Computed values

We ran PBEsol on Cr2GaC MAX phase and found that its lattice parameter a is 2.832 Å and its lattice parameter c is 12.38 Å. When it is measured, a = 2.884, c = 12.605 Å (powder XRD).

When TaFe4Rh (F-43m) is calculated with PBEsol, the lattice parameter a is 6.621 Å.

We ran HSE06 on Ba4Hg2As3P (Cm) and found that its average distance between As and its 2 nearest neighbours is 2.887 Å and its average distance between P and its 2 nearest neighbours is 2.674 Å.

We ran vdW-DF3-opt2 on a neutral C interstitial in Mg12In3Bi (P4/mmm) (32-atom cell) (remark: doubtful) and found that its DOS within ~0.4 eV of E_F is 0.391 states/eV per atom.

When MoO3 (Cc) is calculated with r²SCAN (remark: doubtful), the heat of formation is -2.08 eV atom⁻¹. In experiments on MoO3 (orthorhombic MoO3 type, Pnma), the formation enthalpy is -180.3 kcal/mol (298 K).

When a (100)-oriented BaCdBiF surface (P4/nmm) (6.9 Å thick) is calculated with SevenNet-l3i5+D3(BJ) (machine-learned potential), the surface energy is 0.52 J/m².

We ran HSE06 on a neutral H interstitial in PtNi3Zn4 (Pmmm) (32-atom cell) and found that its DOS within ~0.4 eV of E_F is 0.222 states/eV per atom.

We ran HSE06 on LaAg8Zn4 (C2/m) and found that its DOS within ~0.4 eV of E_F is 0.351 states/eV per atom.

We ran HSEsol on a neutral Ti vacancy (V_{Ti}) in TiAl7 (Fm-3m) (supercell of 32 atoms) and found that its DOS within ~0.4 eV of E_F is 0.428 states/eV per atom.

When the (010) surface of In3P2As (Cc) (12.6 Å film) is calculated with r²SCAN, the electron affinity is 4.04 eV.

We ran PBEsol on Mg2Hg2Se3S (Pm) and found that its isotropic aggregate V_S is 1.628 km/s and its Debye temperature from elastic constants is 183.0 K.

When a freestanding sheet of YHBrI (P-3m1) (1-layer slab) is calculated with MS0 (remark: doubtful: it includes the strain energy of another functional's geometry), the heat of formation is -1.56 eV atom⁻¹.

We ran PBEsol on a (11-20)-oriented SrGe2 surface (R-3m) (4.1 Å thick) and found that its surface energy is 0.68 J/m².

We ran PBEsol on ScCrO4 (I4_1/amd) and found that its elastic modulus C13 is 113.8 GPa, its elastic modulus C33 is 314.5 GPa, its elastic modulus C44 is 43.91 GPa, its largest local spin magnetic moment μ_spin is 0.764 μ_B, its Poisson's ratio (Voigt–Reuss–Hill average) is 0.355 and its isotropic aggregate V_P is 7.640 km/s.

When a neutral Te vacancy (V_{Te}) in Pb3Se2Te (P-3m1) (24-atom host supercell, chemical potentials taken from the elemental phases) is calculated with SevenNet-0 (machine-learned potential), the E_f is 1.25 eV.

When SrTa2O6 (P-31m) is calculated with HSE06, the computed band gap is 6.04 eV. In experiments on SrTa2O6 (orthorhombic, Pnma), the band gap is 4.4 eV.